Calculated properties

* trigonal In$_{4}$Al$_{2}$NAs$_{5}$ (P3m1, No. 156), at 3 GPa: r2SCAN change in volume -3.926 %
* monoclinic AlGa$_{3}$Sn$_{4}$S$_{4}$ (Pm, No. 6), at 1.5 GPa: HSE06 (remark: doubtful: the cells may differ in a second way, such as a distortion that only some of them made, so their differences needn't come from the stated change) density of states within about 0.4 eV of the Fermi level 0.257 states/eV per atom
* orthorhombic Ga$_{2}$AsP (Pmc2$_{1}$, No. 26): HSE06 transverse speed of sound in a polycrystal 3.300 km/s, elastic Debye temperature 390.8 K
* rhombohedral ScIr$_{2}$Ga$_{4}$ (R-3m, No. 166): HSE06 density of states within about 0.2 eV of the Fermi level 0.355 states/eV per atom, shear modulus (Hill average) 52.15 GPa, Young's modulus (Hill average) 140.9 GPa, elastic constant C11 262.6 GPa, elastic constant C12 147.2 GPa, elastic constant C13 86.26 GPa
* tetragonal WAu$_{4}$ (I4/mmm, No. 139): r2SCAN density 18.98 g/cm³, mean distance to the nearest neighbour 2.840 Å, lattice constant a 2.850 Å, lattice constant c 20.94 Å, mean distance from the W site to its 12 nearest neighbours 2.839 Å
* hexagonal SiO$_{2}$ (P6$_{3}$22, No. 182): PBEsol volume 16.0 Å³ per atom; vs experiment: SiO2 (P3221): volume = 12.56 Å³/atom (diffraction)
* Fe2Pd3Ni3 (Pmmm): PBEsol volume 12.4 Å³ per atom
* Fe4PdMn4 (I4/mmm): SevenNet-l3i5 (machine-learned potential) lowest optical phonon at the zone centre (negative if imaginary) 106.9 cm⁻¹
* Sr2HfRuO6 (C2/m), at 10 GPa: PBEsol+SOC magnetic moment 0.20 μB per atom
* rhombohedral CuInSi$_{2}$O$_{6}$ (R3, No. 146), +1% biaxial strain in the (0001) plane, other dimensions held: r2SCAN (remark: doubtful) hole mass (harmonic mean over directions) 4.230 m_e
* monoclinic Ag$_{2}$AlGaTe$_{4}$ (Pc, No. 7): PBEsol electron effective mass 0.07 electron masses
* SiCl2F3I (Cmce), at 1 GPa: HSE06+D3(BJ) (remark: without LO-TO splitting) highest zone-center phonon 1035 cm⁻¹
* Ti6Si2BC (C2/m): r2SCAN shortest distance from Si to its first shell of neighbours 2.617 Å, longest distance from Si to its first shell of neighbours 3.325 Å
* tetragonal Ta$_{5}$Mo$_{3}$ (P4/mmm, No. 123): HISS calculated band gap 0.00 eV
* Ti4MnCu (P4/mmm): LDA density of states within about 0.2 eV of the Fermi level 1.346 states/eV per atom
* tetragonal Ba$_{2}$AgAu$_{4}$Sb$_{3}$ (P-4m2, No. 115), +2.25% uniaxial strain along [110]: r2SCAN mean transverse strain -0.846 %
* orthorhombic Sc$_{6}$TeSe (Amm2, No. 38), +3% biaxial strain in the (001) plane: LAK (remark: doubtful: the average over energy may be far from the value at the Fermi level itself, and can even change the other way) density of states within about 0.2 eV of the Fermi level 1.094 states/eV per atom
* rock-salt CdS (Fm-3m, No. 225): GW (G0W0 from PBE) calculated band gap 0.97 eV; vs experiment: CdS (phase not stated): band gap = 2.5 eV (macroscopic crystal)
* trigonal BaSi2 (P-3m1): SevenNet-l3i5 (machine-learned potential) volume 25.9 Å³ per atom; vs experiment: volume = 25.20 Å³/atom (diffraction)
* tetragonal UCuAs$_{2}$ (P4/nmm, No. 129), +1.5% biaxial strain in the (001) plane: LDA density of states within about 0.2 eV of the Fermi level 1.868 states/eV per atom, spin polarisation near the Fermi level 80.47 %
* orthorhombic Hf$_{3}$Zr$_{2}$MnGaSb$_{2}$ (Amm2, No. 38), spins alternating (001) planes: r2SCAN magnetic moment 0.00 μB per atom
* HfMo3W2N6 (P3m1): r2SCAN density of states within about 0.4 eV of the Fermi level 0.381 states/eV per atom
* Na2NiCrF7 (Imma): SevenNet-l3i5+D3(BJ) (machine-learned potential) volume 12.7 Å³ per atom; vs experiment: volume = 12.37 Å³/atom (diffraction)
* orthorhombic Bi$_{2}$S$_{3}$ (Pccn, No. 56), +2.4% biaxial strain in the (001) plane, other dimensions held: r2SCAN electron effective mass 0.37 electron masses; vs experiment: Bi2S3 (Pnma): electron mass = 0.76 m_e (polycrystal, 3.4e+19 carriers per cm³, 295 K)